(110) tetragonal FeCo2Al3 surface in P4/mmm, no. 123, 4.0 Å thick by GAM (remark: doubtful) => vacuum work function 4.4 eV
monoclinic IrNiSe4 in C2/m, no. 12 by rev-vdW-DF2 => D(E) averaged from about 0.4 eV below to about 0.4 eV above EF 0.469 states/eV per atom
orthorhombic bismuth metasilicate in Cmc2_1, no. 36 by DFT-PBEsol => median energy of optical excitations 6.819 eV
orthorhombic V5Si in Cmmm, no. 65 by DFT-HSE06 (remark: doubtful: it includes the strain energy of another functional's geometry) => formation energy per atom -0.4 eV atom⁻¹
(010) orthorhombic PbSn2Te3 surface in Immm, no. 71, 12.7 Å thick by SCAN (remark: doubtful: it includes the strain energy of another functional's geometry) => E_surf 0.2 J/m²
(10-10) hexagonal HfIrGe surface in P6_3mc, no. 186, 11.0 Å thick by PET-OMat-S (machine-learned potential) (remark: doubtful: the cells may differ in a second way, such as a distortion that only some of them made, so their differences needn't come from the stated change) => E_surf 1.7 J/m²
(10-10) trigonal CoAg2Cu3 surface in P-3m1, no. 164, 9.2 Å thick by DFT-PBEsol => net magnetization 0.3 Bohr magnetons per atom
Ni2MnGa in I4/mmm by PBEsol+DMFT => calculated band-gap energy 0.0 eV; vs measured: Ni2MnGa (phase not stated): band gap 0 eV (metallic, no gap)
tetragonal Sr2TaNbN2O4 in I4, no. 79 by MACE-MPA-0+D3(BJ) (machine-learned potential) => cell volume per atom 13 Å³ per atom
BaPd2InAl in P4/nmm by mBEEF (remark: doubtful) => D(E) averaged from about 0.2 eV below to about 0.2 eV above EF 0.578 states/eV per atom
hexagonal lithium peroxide in P6_3/mmc, no. 194, titanium-for-lithium substitution (Ti_Li) (site 2 of 2), substituted fraction x = 1/16 by DFT (LDA) => calculated largest spacing between adjacent energy levels near the Fermi level 1.992 eV, calculated E_gap (HOMO-LUMO) 0.000 eV; vs measured: undoped LiO (P63/mmc): optical gap 3.0 eV (powder, 295 K, UV/Vis diffuse reflectance)
Ba2WInO6 in Fm-3m, neutral H interstitial, 30-atom cell by BEEF-vdW => D(E) averaged from about 0.4 eV below to about 0.4 eV above EF 0.531 states/eV per atom